[GW (G₀W₀@HSE06)] HgBeZn2S2Se2 in P2, #3, +1.5% shear strain between [001] and [010]: theoretical minimum direct band gap = 2.436 eV
[HSE06] davemaoite (CaSiO3) in Pm-3m, #221, -1% uniaxial strain along [001]: theoretical minimum direct band gap = 7.040 eV, strain-induced change in total energy = 0.843 meV per atom, σ_uniaxial (tensile > 0) = -3.015 GPa
[HSE06] PtTeBr2 in P2_1/m, #11, on the lattice of PtTeCl2: theoretical minimum direct band gap = 1.807 eV
[optB88-vdW] skutterudite IrSb3 (remark: doubtful: the gap is so narrow that the bands may be crossed or inverted): theoretical minimum direct band gap = 0.033 eV
[DD-r²SCANH] Na2KPS4 in I-42m, on the lattice of Na2TlPS4: theoretical minimum direct band gap = 4.961 eV
[AM05] ordered In0.5Al0.25Ga0.25P0.5Sb0.5 in Pm, #6 (remark: doubtful: the gap is so narrow that the bands may be crossed or inverted): theoretical minimum direct band gap = 0.092 eV
[HSE06] PbBe3TeSSe2 in Cm, #8: theoretical minimum direct band gap = 2.637 eV
[HSE06] Na2PbGeSe4 in Cm, #8: theoretical minimum direct band gap = 2.373 eV
[PBEsol+D3(BJ)] CsKRb2Li4Te4 in I4mm: theoretical minimum direct band gap = 2.218 eV
[HSE06] GaAl5P5As in Cm, +2% biaxial strain in the (001) plane, other dimensions held: theoretical minimum direct band gap = 2.593 eV
[r2SCAN] ScY2LuO6 in P3m1: theoretical minimum direct band gap = 4.648 eV
[r²SCANh] Rb2ZrBr6 in Fm-3m: theoretical minimum direct band gap = 3.781 eV
[rMGGAC] Y2CBr2 in R-3m, #166: theoretical minimum direct band gap = 1.399 eV
[r2SCAN] HfSSe in P3m1, #156, -2% biaxial strain in the (0001) plane: theoretical minimum direct band gap = 1.249 eV
[DD-r²SCANH] ZnO2 in Pa-3: theoretical minimum direct band gap = 5.523 eV
[MS2] cubic Cu3N, +1.6% biaxial strain in the (110) plane (remark: doubtful: the gap is so narrow that the bands may be crossed or inverted): theoretical minimum direct band gap = 0.575 eV; vs observed: Cu3N (Pm-3m): smallest direct gap = 2.15 eV (film, direct, activated reactive evaporation)
[r2SCAN] B2PAs in P-4m2, #115, +0.75% biaxial strain in the (100) plane: theoretical minimum direct band gap = 1.454 eV
[PBEsol] BeCdSi2As4 in I-4, #82: theoretical minimum direct band gap = 1.148 eV
[HSE06] Ba2ScTaO6 in P4/mmm, #123: theoretical minimum direct band gap = 4.468 eV; vs observed: Ba2ScTaO6 (Fm-3m): band gap = 4.66 eV (powder, diffuse reflectance)
[GW (G₀W₀@r²SCAN)] CdSiS3 in R-3: theoretical minimum direct band gap = 2.768 eV
[HISS] LiNbO2 in P6_3/mmc, #194, -2% biaxial strain in the (10-10) plane: theoretical minimum direct band gap = 2.550 eV, strain-induced change in total energy = 9.881 meV per atom, avg. in-plane stress (+ = tension) = -8.749 GPa
[HSE06] Cu2CdSiO4 in C2/m, #12, on the lattice of Cu2ZnSiO4: theoretical minimum direct band gap = 3.007 eV
[RS-DDH] Cu2SiSe3 in Cc, #9: theoretical minimum direct band gap = 1.249 eV
[HSE06] SrPb5Te6 in C2/m, #12, at 1.5 GPa: theoretical minimum direct band gap = 1.516 eV